DFT results

Crystal; Space group; System; Method; Remark; Result; expt.
monoclinic SrMg3In2; C2/m, monoclinic; -; r2SCAN+rVV10; -; "shear elastic modulus 20 GPa; Young modulus 51 GPa"; -
tetragonal Cu8Sn; I4/mmm, tetragonal; (301)-oriented surface; r2SCAN; on (301), next to Cu; "activation barrier E_a for dissociative adsorption of CH4(g) calculated with the r2SCAN functional 1.377 eV; ΔE‡_diss(CH4*, r²SCAN) 1.44 eV; energy of the CH4 dissociation transition state with the r2SCAN functional 1.38 eV; r2SCAN dissociative adsorption energy of CH4 (adjacent fragments) 0.49 eV"; -
monoclinic La5Ir2O12; C2/m, monoclinic; neutral O monovacancy (VO), O-rich; r2SCAN; -; formation energy E_f 3.1 eV; -
orthorhombic MgInBr3; Pnma, orthorhombic; -; r2SCAN; -; "mass density 4.28 g cm⁻³; energy above the lowest-energy combination of other phases 6 meV/atom; E_coh 2.95 eV atom⁻¹"; -
tetragonal K2MgGeTe4; I-42m, tetragonal; -; vdW-DF-cx; -; magnetization M 0.0 μ_B/atom; -
tetragonal Zr10ReSb5; I422, tetragonal; (100)-oriented surface; RPBE; on (100), next to Zr; "DFT-RPBE N2 dissociation barrier relative to the adsorbed molecule 0.94 eV; final-state energy E_FS for N2 dissociation (adjacent fragments, RPBE) -4.74 eV; RPBE transition-state energy for N2 dissociation -1.772 eV"; -
rhombohedral Fe8Ga; R-3, rhombohedral; (5-4-13)-oriented surface; r2SCAN; -; workfunction 4.1 eV; -
HfTiN2; R-3m; interstitial O; r2SCAN; -; "E_b of one added O atom -0.38 eV; relaxation volume of one O interstitial 12.0 Å3; net cell magnetic moment change ΔM for one added O atom 0.00 Bohr magnetons"; -
hexagonal Nd2RhSi3; P6/mmm, hexagonal; -; r2SCAN+rVV10; 4f levels left out; theoretical band-gap energy 0.0 eV; -
rhombohedral La3ScO6; R-3, rhombohedral; no spin; r2SCAN; -; formation energy -3.7 eV atom⁻¹; -
Zr48CrSi15; P1; -; r2SCAN; the magnetic order is undecided; "maximum local magnetic moment 2.92 Bohr magnetons; saturation magnetic polarisation J_s 0.00 T; magnitude of the spin polarisation of the Fermi-level density of states 0.00 %; energetic preference for ferromagnetism over the lowest-lying alternative ordering -2 meV per magnetic atom"; -
orthorhombic Gd2TiO5; -; -; r2SCAN+rVV10; -; V/N 14 Å3/atom; -
CaPbAl4O8; P21; -; HSE06; -; theoretical smallest direct gap 5.13 eV; -
orthorhombic Ti6Ge5; Ibam, orthorhombic; -; r2SCAN+rVV10; -; formation energy -0.7 eV atom⁻¹; formation enthalpy -772 kJ/mol (give or take 0.052, by the third law with an estimated entropy, at 298 K, by Knudsen effusion mass spectrometry)
monoclinic SiTeS; P21/c, monoclinic; -; HSE06; -; theoretical band-gap energy 2.4 eV; -
triclinic Li16Mn7WTe8O48; P1, triclinic; -; r2SCAN+U; -; incompressibility 150 GPa; -